- CuAuZnGeSe4 (#82): GGA-PBEsol (remark: without LO-TO splitting) highest phonon wavenumber at q = 0 (without LO–TO splitting) 240 cm^-1
- NaTe (C2/m): GGA-PBEsol (remark: without LO-TO splitting) highest phonon wavenumber at q = 0 (without LO–TO splitting) 175 cm^-1
- BaAgSeF (#129), +1% axial strain in the [100] direction: r²SCAN (remark: without LO-TO splitting) highest phonon wavenumber at q = 0 (without LO–TO splitting) 266 cm^-1
- YNiHgSn2 (#119): SevenNet-l3i5 (machine-learned potential) (remark: without LO-TO splitting) highest phonon wavenumber at q = 0 (without LO–TO splitting) 184 cm^-1
- SnGeSe4 (C2/m), +1.5% biaxial strain in the (100) plane, other dimensions held: BEEF-vdW (remark: without LO-TO splitting) highest phonon wavenumber at q = 0 (without LO–TO splitting) 251 cm^-1
- YLu3Sb2S2 (#8): GGA-PBEsol (remark: without LO-TO splitting) highest phonon wavenumber at q = 0 (without LO–TO splitting) 267 cm^-1
- HfPtAg (#107): GGA-PBEsol (remark: without LO-TO splitting) highest phonon wavenumber at q = 0 (without LO–TO splitting) 188 cm^-1
- ordered W0.8Mo0.2 (#69), +0.8% axial strain in the [010] direction: r²SCAN (remark: without LO-TO splitting) highest phonon wavenumber at q = 0 (without LO–TO splitting) 240 cm^-1
- SrMgGa3 (#119), constrained to the SrMgAl3 lattice: HSE12 (remark: without LO-TO splitting) highest phonon wavenumber at q = 0 (without LO–TO splitting) 229 cm^-1
- LiCdInSe3 (#8), under biaxial strain of +2.4% in the (001) plane, other dimensions fixed: r²SCAN (remark: without LO-TO splitting) highest phonon wavenumber at q = 0 (without LO–TO splitting) 330 cm^-1
- KMg4Sb3 (#166), (0001) biaxial strain, ε = +2%: HSE06 (remark: without LO-TO splitting) highest phonon wavenumber at q = 0 (without LO–TO splitting) 307 cm^-1
- Sn8PbSi (#82): GGA-PBEsol (remark: without LO-TO splitting) highest phonon wavenumber at q = 0 (without LO–TO splitting) 308 cm^-1
- CsMgBiBr6 (#149): r²SCAN (remark: without LO-TO splitting) highest phonon wavenumber at q = 0 (without LO–TO splitting) 235 cm^-1
- ordered Cd0.375Hg0.25Zn0.375S (#156), P = 1.5 GPa: Stillinger-Weber (force field) (remark: without LO-TO splitting) highest phonon wavenumber at q = 0 (without LO–TO splitting) 459 cm^-1
- Ta2O5 (ditantalum pentoxide) (#65), +2.4% shear deformation between [100] and [010]: GGA-PBEsol (remark: without LO-TO splitting) highest phonon wavenumber at q = 0 (without LO–TO splitting) 855 cm^-1
- TaRhNi4 (#216): HSE06 (remark: without LO-TO splitting) highest phonon wavenumber at q = 0 (without LO–TO splitting) 430 cm^-1
- Mg2Nb2Zr (I4/mmm): GGA-PBEsol (remark: without LO-TO splitting) highest phonon wavenumber at q = 0 (without LO–TO splitting) 247 cm^-1
- GeBi2Te4 (#166), -1.5% axial strain in the [0001] direction: LDA (remark: without LO-TO splitting) highest phonon wavenumber at q = 0 (without LO–TO splitting) 152 cm^-1 [experiment: unstrained GeBi2Te4 (R-3m): highest zone-centre phonon = 152 cm⁻¹ (single crystal, 300 K, Raman scattering)]
- Mg2CdSc6In3 (#12): GGA-PBEsol (remark: without LO-TO splitting) highest phonon wavenumber at q = 0 (without LO–TO splitting) 285 cm^-1
- PrNiB2 (#38), constrained to the PrNiC2 lattice: GGA-PBEsol (remark: without LO-TO splitting) highest phonon wavenumber at q = 0 (without LO–TO splitting) 1097 cm^-1
- ordered Mg0.5Zn0.5InF3 (#225): GGA-PBEsol (remark: without LO-TO splitting) highest phonon wavenumber at q = 0 (without LO–TO splitting) 461 cm^-1
- Ga2SeTe2 (#9), (010) biaxial strain, ε = -1.5%: r²SCAN (remark: without LO-TO splitting) highest phonon wavenumber at q = 0 (without LO–TO splitting) 272 cm^-1
- PtTe2 (platinum ditelluride) (#205): PET-OMAD-S (machine-learned potential) (remark: without LO-TO splitting) highest phonon wavenumber at q = 0 (without LO–TO splitting) 161 cm^-1
- LaLu3O6 (#31): r²SCAN (remark: without LO-TO splitting) highest phonon wavenumber at q = 0 (without LO–TO splitting) 601 cm^-1
- MgZnGeS4 (I-4), +2.4% uniaxial strain along [110], other dimensions held: GGA-PBEsol (remark: without LO-TO splitting) highest phonon wavenumber at q = 0 (without LO–TO splitting) 376 cm^-1
- MgCdZnS3 (R3m): GGA-PBEsol (remark: without LO-TO splitting) highest phonon wavenumber at q = 0 (without LO–TO splitting) 359 cm^-1
- L12 PtPd3 (Pm-3m), -3% biaxial strain in the (001) plane, other dimensions held: PET-OMat-S (machine-learned potential) (remark: without LO-TO splitting) highest phonon wavenumber at q = 0 (without LO–TO splitting) 243 cm^-1
- Hg5ZnSe2Te4 (#156), constrained to the Cd5ZnSe2Te4 lattice: PET-OMAD-S (machine-learned potential) (remark: without LO-TO splitting) highest phonon wavenumber at q = 0 (without LO–TO splitting) 187 cm^-1
- MoPtS2Se2 (#187): rVV10 (remark: without LO-TO splitting) highest phonon wavenumber at q = 0 (without LO–TO splitting) 310 cm^-1
- MgCuZn2Se4 (#121), constrained to the MgAgZn2Se4 lattice: GGA-PBEsol (remark: without LO-TO splitting) highest phonon wavenumber at q = 0 (without LO–TO splitting) 244 cm^-1
- B7AlN4P4 (#156): GGA-PBEsol (remark: without LO-TO splitting) highest phonon wavenumber at q = 0 (without LO–TO splitting) 1121 cm^-1
- Ga2Al3As4P (R3m): GGA-PBEsol (remark: without LO-TO splitting) highest phonon wavenumber at q = 0 (without LO–TO splitting) 430 cm^-1